Calculated properties

When CuTa(11-20) surface (space group P-6m2) (film thickness 8.4 Å) is calculated with PBE, the mean density of states in a window of roughly ±0.2 eV centred on EF is 0.962 states/eV per atom.
We ran PET-OMat-S (machine-learned potential) on CoSnO3 (space group R3c) (remark: not the ground state) and found that its V/N is 12 Å^3/atom.
We ran TPSS on a film with its surfaces parallel to the (10-10) planes of GaN (thickness ≈ 8 Å) and found that its electron affinity (EA) is 3.9 eV.
When MoN2Zr (space group P-6m2) is calculated with PBEsol, the a-axis lattice constant is 2.980 Å, the c-axis length is 5.572 Å, the mass per unit volume is 8.337 g/cm3, the avg. NN distance rNN is 2.179 Å and the min. internuclear distance is 2.142 Å.
When a (100) film of ThAgPO (about 8 Å thick (on the ordered crystal's own axes), with Zr for the outermost Th) is calculated with PBEsol, the avg. NN distance rNN is 2.324 Å, the z_max − z_min of the atomic positions is 5.934 Å and the nearest-neighbor distance between a substituted site and the rest of the film is 1.938 Å.
We ran PBEsol on a nanosheet of Sb2Se3 and found that its electron affinity (EA) is 4.4 eV.
We ran PBE0@PBE on zinc-blende AlP(110) surface (film thickness 5.8 Å) and found that its ionization energy is 6.4 eV.
As measured, GaSe (P-6m2) has a work function of 5.2 eV (ultraviolet photoemission in ultrahigh vacuum). We ran PBE on GaSe(11-20) surface (space group P6_3/mmc) (film thickness 5.8 Å) and found that its WF is 5.0 eV.
Measurements on NTa (phase not stated) find a work function of 4.3 eV (film, approximate, gate metal). When NTa(10-10) surface (space group P-62m) (film thickness 16.5 Å) is calculated with PBE, the WF is 4.4 eV.
When AuLa(010) surface (space group Cmcm) (film thickness 5.7 Å) is calculated with SevenNet-0 (machine-learned potential), the surface energy is 0.4 J m-2.
We ran PBE on AsBiGaIn(11-20) surface (space group R3m) (film thickness 6.7 Å) and found that its surface energy is 0.4 J m-2.
Experiment gives bulk InSb (F-43m) a band gap of 0.17 eV (298 K). We ran PBE on the (10-10) surface of wurtzite InSb (space group P63mc) (16.1 Å film) and found that its theoretical band gap is 0.3 eV.
We ran WC on an In_Hg center in AgCuHgI4 (space group P222) (1/4 substitution) and found that its theoretical largest energy gap near the Fermi level is 0.980 eV and its theoretical ε(lowest unoccupied) − ε(highest occupied) is 0.000 eV.
Experiment gives bulk InS (β, orthorhombic, Pnnm) a band gap of 2.07 eV (indirect). When a nanosheet of InS (space group P6_3/mmc) (2-layer) is calculated with r2SCAN+D3(BJ), the theoretical band gap is 1.9 eV.
When Ag3Li(100) surface (space group I4/mmm) (film thickness 7.9 Å) is calculated with LDA, the surface energy is 1.2 J m-2.
We ran PBE0@PBE on AlInN2(11-20) surface (space group P3m1) (film thickness 8.3 Å) and found that its electron affinity (EA) is 3.7 eV.
We ran PBEsol on B2 LiMg(110) surface (space group Pm-3m) (film thickness 4.8 Å) and found that its WF is 3.2 eV.
When NbS4Ti(010) surface (space group Cmmm) (film thickness 8.4 Å) is calculated with PBE, the WF is 5.2 eV.
We ran r2SCAN+rVV10 on BBeZr (space group P-6m2) and found that its mean density of states in a window of roughly ±0.4 eV centred on EF is 0.385 states/eV per atom.
When AlGa2P3 (space group P3m1) is calculated with GLLB-SC, the theoretical band gap is 2.6 eV.
As measured, the (110) surface of Al (Fm-3m) has a work function of 4.28 eV (fcc, (110) face). When α-Al(110) surface (film thickness 8.5 Å) is calculated with vdW-DF-cx, the WF is 3.7 eV.
When Br substituting for Se in Se (space group P3121) (11.1% Br) is calculated with PBE+D3(BJ), the c-axis length is 5.166 Å, the ⟨dNN⟩ (dopant site, 2-fold coordination) is 2.903 Å and the lattice volume change on a per-atom basis is 3.788 %.
When the (001) surface of AlTaO4 (space group C2/m) (18.4 Å film) is calculated with HSE03, the theoretical direct gap Eg,dir is 5.311 eV.
When N2NbTa(100) surface (space group Imm2) (film thickness 7.4 Å) is calculated with SevenNet-l3i5 (machine-learned potential), the surface energy is 2.7 J m-2.
We ran RPBE on chalcopyrite As2BeSn(110) surface (film thickness 7.9 Å) and found that its theoretical band gap is 0.6 eV.
We ran r2SCAN on a neutral Vac_O center (4-fold site) in LaO3Y (space group P3m1) (30-atom supercell) and found that its average outward displacement of the defect's nearest neighbors is -0.001 Å and its maximum host-atom displacement Δr_max is 0.077 Å.
We ran PBE on a neutral Vac_Te center in PtSeTe (space group P3m1) (27-atom supercell) and found that its average outward displacement of the defect's nearest neighbors is 0.014 Å and its maximum host-atom displacement Δr_max is 0.097 Å.
When a nanosheet of Bi2OS2 is calculated with LDA, the theoretical largest energy gap near the Fermi level is 0.824 eV and the theoretical ε(lowest unoccupied) − ε(highest occupied) is 0.824 eV.
When CuS2Sb (Pnma) is measured, the optical gap is 1.5 eV (surface oxidised to antimony oxide, optical measurements). When chalcostibite CuS2Sb(100) surface (space group Pnma) (film thickness 12.0 Å) is calculated with PBEsol, the theoretical band gap is 0.3 eV.
When CoCuPt(11-20) surface (space group P3m1) (film thickness 4.0 Å) is calculated with PBEsol, the avg. NN distance rNN is 2.415 Å, the geometric slab thickness excluding atomic radii is 2.694 Å and the min. internuclear distance is 2.160 Å.
When a nanosheet of Br2Mg is calculated with LDA, the a-axis lattice constant is 3.757 Å, the avg. NN distance rNN is 2.635 Å, the z_max − z_min of the atomic positions is 2.993 Å and the avg. distance from Br to its 3 NNs is 2.635 Å.
Measurements on bulk O2Si (P42/mnm) find an optical gap of 8.75 eV (single crystal, 290 K, optical absorption threshold). We ran PBEsol on O2Si(100) surface (space group I4_1/amd) (film thickness 3.5 Å) and found that its theoretical direct gap Eg,dir is 5.080 eV.